When HfZrAg4 in Immm is calculated with MACE-MPA-0 (machine-learned potential), the lowest optical phonon at the zone centre (negative if imaginary) is 29.96 cm⁻¹.

We ran SevenNet-l3i5 (machine-learned potential) on cristobalite-type PNO in I212121 and found that its shear modulus (Hill average) is 51.73 GPa, its Young's modulus (Hill average) is 114.2 GPa, its Poisson's ratio (Hill average) is 0.104, its longitudinal speed of sound in a polycrystal is 6.695 km/s, its transverse speed of sound in a polycrystal is 4.451 km/s and its elastic Debye temperature is 617.5 K.

We ran r2SCAN on Zr2OsSi2 in C2/m (in the Zr2FeSi2 lattice) and found that its density of states within about 0.2 eV of the Fermi level is 0.399 states/eV per atom, its shear modulus (Hill average) is 118.2 GPa, its Young's modulus (Hill average) is 302.9 GPa, its Poisson's ratio (Hill average) is 0.281, its longitudinal speed of sound in a polycrystal is 6.601 km/s and its transverse speed of sound in a polycrystal is 3.644 km/s.

When Sc6MnGeN in F-43m is calculated with MS-B86bl (remark: doubtful), the volume is 19.5 Å³ per atom.

We ran PBE0-1/3 on CsBe4As3 in P4/mmm and found that its calculated smallest direct gap is 2.421 eV.

We ran r2SCAN on V4W4Sn in Imm2 (at 8 GPa) and found that its volume is 14.8 Å³ per atom.

Experimentally, MgSiN2 (Pna21) has a smallest direct gap of 6.35 eV (film, optical transmittance). We ran HSE06 on orthorhombic magnesium silicon nitride in Pna21 (+0.8% strain applied along the [001] axis) and found that its calculated smallest direct gap is 5.977 eV, its hole mass (harmonic mean over directions) is 1.343 m_e, its energy relative to the unstrained cell is 0.602 meV/atom and its uniaxial stress, positive in tension is 2.416 GPa.

We ran HSE06 on CaGa4O7 in C2/c (+0.5% strain applied along the [010] axis) and found that its calculated smallest direct gap is 4.419 eV.

We ran MACE-MPA-0 (machine-learned potential) on LuCuO2 in R-3m and found that its shear modulus (Hill average) is 42.58 GPa, its Young's modulus (Hill average) is 115.2 GPa, its elastic constant C11 is 198.0 GPa, its elastic constant C12 is 71.84 GPa, its elastic constant C13 is 92.80 GPa and its elastic constant C33 is 280.9 GPa.

When SrMg4Ge3 in P4/mmm is calculated with MACE-MPA-0 (machine-learned potential) (remark: without LO-TO splitting), the highest zone-center phonon frequency is 254 cm⁻¹.

We ran HSE06 on TaNiCo4 in F-43m (remark: doubtful: the run may have ended in a false, metastable or unconverged electronic or spin state) and found that its density of states within about 0.2 eV of the Fermi level is 0.617 states/eV per atom, its spin polarisation near the Fermi level is -62.03 % and its largest spin moment on one atom is 2.098 μB.

When CaAu4P2 in R-3m is calculated with PET-MAD-S 1.6 (machine-learned potential), the bulk modulus is 83 GPa.